Within HSE06 hybrid DFT, CaLaO(O2)F in Cm (remark: with a line 65% as strong at 356 cm⁻¹) is found to have a position of the strongest Raman peak (HSE06) of 952 1/cm.
Within r2SCAN meta-GGA, dimolybdenum boride in I4/m is found to have a modulus of elasticity in shear of 158 GPa and a Young modulus of 404 GPa.
Within HSE06 hybrid DFT, Sr2RuC18H18Br6 in P-1 is found to have a calculated VBM–CBM gap of 2.98 eV.
Within r2SCAN meta-GGA, ZrSn2O6 in Pnnm (temperature: 300) is found to have a lattice thermal conductivity along the most conductive direction at 300 K (BTE, r2SCAN) of 37.55 W/mK, a directionally averaged lattice thermal conductivity κl at 300 K for a monoisotopic composition (Peierls–Boltzmann equation, r2SCAN) of 27.69 W/mK, a Γ_4ph/Γ_total of heat-carrying phonons at 300 K (r2SCAN, BTE) of 3.6 %, a Λ50 at 300 K (phonon BTE, r2SCAN) of 69.7 nm, a lattice thermal conductivity κa at 300 K from r2SCAN BTE calculations of 19.55 W/mK and a lattice thermal conductivity along the b axis at 300 K (BTE, r2SCAN) of 23.48 W/mK.
Experimentally, NiP (Pbca) has a volume of 12.72 Å³/atom (diffraction). Within r2SCAN meta-GGA, nickel monophosphide in Pbca is found to have a mean atomic volume of 12.5 A^3/atom.
Within r2SCAN meta-GGA, MgTa3B8 in P6/mmm is found to have a mean atomic volume of 9.1 A^3/atom.
Within Meep, on r2SCAN, NaLi3Ag2BiSb in P-4m2 is found to have a wire-grid polarizer extinction ratio at 365 nm of 42.1 dB and a TM transmittance of the wire-grid polarizer at 365 nm of 63 %.
Ti6Be2BC6 in R-3m (no spin) was studied in r2SCAN meta-GGA, where its mass density equals 4.45 g/cc, its cohesive energy Ec equals 6.60 eV/atom and its density of states at the Fermi level equals 0.171 per eV per atom.
Cu5AgBe3Al in P4mm (spin-orbit: if heavy) was studied in linear response in r2SCAN, where its electron-phonon interaction constant λ equals 0.27.
Rb3ReO5(012) in P-1 was studied in r2SCAN meta-GGA (remark: perhaps lowered by a distortion), where its γ_surf equals 0.24 J/m2.
Within r2SCAN with spin-orbit coupling, SbS in P-3m1 (temperature: 300, doping: 20) is found to have a transport effective mass of electrons for n = 10²⁰ cm⁻³ at 300 K of 0.27 m₀ and a conductivity effective mass at a hole concentration of 10²⁰ cm⁻³ and 300 K of 0.76 m₀.
Within r2SCAN meta-GGA, Ti4GeSi7 in P-1 is found to have a modulus of elasticity in shear of 111 GPa and a Young modulus of 259 GPa.
Within r2SCAN meta-GGA, Sn23O44(100) in C2/m is found to have a valence band maximum below the vacuum level of 5.50 eV.
Within strained cells' stresses (r2SCAN), WMoTe4 in Pmma (temperature: 600, bands: hse06, carriers: holes, doping: 19) is found to have a longitudinal modulus CL as entered in AMSET of 57 GPa.
zinc(II) iodide(120) in Ibam was studied in r2SCAN+rVV10, where its γ_surf equals 0.11 J/m2.
Hf(TeO3)2 in P21/c was studied in r2SCAN+rVV10, where its mass density equals 5.45 g/cc and its cohesive energy Ec equals 5.18 eV/atom.